DFT results

LaHS2 [P21/m] (-1% uniaxial strain along [100]) was studied in rSCAN, where its calculated band gap Eg equals 2.8 eV.

YNi4Ge [Cmmm] was studied in OFR2, where its formation energy equals -0.5 eV atom⁻¹.

Within PET-OMAD-S (machine-learned potential), TaAu5 [C2/m] (at 6 GPa) is found to have a softest optical mode frequency at q = 0 (negative if unstable) of 44.89 cm-1.

Within PBEsol+DMFT, distrontium cuprate [#71] is found to have a max. long-lived d moment (PM state) of 0.138 μ_B, a largest instantaneous d-shell magnetic moment of 0.761 μ_B and a quasiparticle mass enhancement 1/Z of 1.613.

LiIn3 [#139] was studied in r²SCAN, where its density of states within about 0.2 eV of the Fermi energy equals 0.337 states/eV per atom and its average electron speed at the Fermi level equals 12.16 10⁵ m/s.

Within r²SCAN, InGaSb2P4 [Amm2] is found to have a density ρ of 5.274 g/cc, a ⟨dNN⟩ of 2.521 angstrom, a lattice constant a of 5.330 angstrom, a b of 7.860 angstrom, a unit-cell edge length c of 8.297 angstrom and a mean nearest-neighbour (NN) distance of antimony for a coordination number of 4 of 2.635 angstrom.

Al3NP2 [P63mc] was studied in r²SCAN, where its hole conductivity effective mass (directional harmonic mean) equals 0.452 mₑ.

Within AM05, Ba2Ag2S2Se [#12] is found to have a formation energy of -1.2 eV atom⁻¹.

Within rVV10, SnMoS2Se2 [#187] (in the unit cell of TiMoS2Se2) (remark: without LO-TO splitting) is found to have a highest optical phonon frequency at Γ of 370 cm-1.

Within PET-OMAD-S (machine-learned potential), K2NaLiZn2S4 [#21] (remark: without LO-TO splitting) is found to have a highest optical phonon frequency at Γ of 444 cm-1.

Within CAM-B3LYP, InGa2AlSb4 [#111] (ε_biax = +2% in the (001) plane, all other strains zero) is found to have a calculated band gap Eg of 2.5 eV.

PtAu4 [#87] (biaxial ε∥ = -0.75%, (100) plane) was studied in EAM (force field), where its softest optical mode frequency at q = 0 (negative if unstable) equals 76.54 cm-1.

Within PBEsol, Pb4CdSTe4 [#166] is found to have a lattice constant a of 4.420 angstrom, a unit-cell edge length c of 53.91 angstrom, a density ρ of 8.105 g/cc and a ⟨dNN⟩ of 3.080 angstrom.

Heusler YPd2Sn (at a pressure of 5 GPa) was studied in PET-OMAD-S (machine-learned potential) (remark: without LO-TO splitting), where its highest optical phonon frequency at Γ equals 188 cm-1.

Mg2Y [#191] was studied in vdW-DF-cx, where its calculated band gap Eg equals 0.0 eV.

Ag2Cu2TiS4 [#121] was studied in PBEsol (remark: doubtful), where its electron effective mass m* equals 0.87 mₑ.

Within SevenNet-l3i5 (machine-learned potential), copper(I) hexafluoroantimonate [#148] is found to have a softest optical mode frequency at q = 0 (negative if unstable) of 52.38 cm-1.

GaAl2PAs2 [#156] (biaxial ε∥ = +1.2%, (0001) plane) was studied in GLLB-SC, where its calculated band gap Eg equals 2.1 eV.

Within SevenNet-l3i5 (machine-learned potential), SrPtZnAl2 [#107] is found to have an atomic volume of 21 Å3/atom.

Sn2SiGe3 [#8] was studied in r²SCAN+SOC, where its atomic volume equals 26 Å3/atom.

LaCo2Ag [P4/mmm] was studied in r²SCAN, where its atomic volume equals 17 Å3/atom.

GaAlS3 [#9] was studied in PBEsol, where its VRH shear modulus G equals 24.20 GPa, its Young's modulus E in the Hill approximation equals 58.76 GPa, its isotropic Poisson ratio (VRH) equals 0.214, its longitudinal wave speed cL in a polycrystal equals 4.702 km s⁻¹, its transverse wave speed cT in a polycrystalline solid equals 2.836 km s⁻¹ and its Debye temperature ΘD from the average sound velocity equals 336.8 K.

Within MACE-MPA-0 (machine-learned potential), HfTiSi [#129] (ε_[110] = +0.8%, uniaxial) (remark: without LO-TO splitting) is found to have a highest optical phonon frequency at Γ of 312 cm-1.

Within PBEsol, La2CuO2 [I4/mmm] is found to have an elastic modulus C33 of 89.02 GPa, an elastic modulus C44 of 2.84 GPa, an orientationally averaged unscreened plasma frequency of 2.895 eV, a bare in-plane plasma frequency ωp,ab of 3.506 eV, an intraband plasma frequency ωp (E ∥ c) of 0.752 eV and a bulk resistivity × MFP, directional mean of 24.37 10⁻¹⁶ Ω m².

RuRh2Pd [#123] was studied in PBEsol, where its atomic volume equals 14 Å3/atom.

Within WC, ruthenium(III) bromide [#12] is found to have a magnetic moment of 0.2 μB per atom.

Within PET-MAD-S 1.6 (machine-learned potential), ordered Si1.5Ge1.5N4 [#166] is found to have a formation energy of -0.5 eV atom⁻¹.

gray tin (tin) (biaxial ε∥ = +0.5%, (110) plane) was studied in GFN1-xTB (tight binding) (remark: without LO-TO splitting), where its highest optical phonon frequency at Γ equals 214 cm-1. Experiment gives Sn (alpha-Sn, diamond structure, Fd-3m) a highest zone-centre phonon of 197 cm⁻¹ (film, Raman spectroscopy).

Within HSE06+D3(BJ), BiSbTe5 [#8] (-3% [010] uniaxial strain, lateral dimensions fixed) is found to have a calculated minimum direct energy gap of 0.925 eV.

Within r²SCAN+D3(BJ), NSe [#15] (remark: without LO-TO splitting) is found to have a highest optical phonon frequency at Γ of 814 cm-1.

LiInSb [#164] was studied in PBEsol, where its softest optical mode frequency at q = 0 (negative if unstable) equals 38.89 cm-1.

Within LC-ωPBE, ZnAl2GeN4 [#6] is found to have a calculated minimum direct energy gap of 8.433 eV.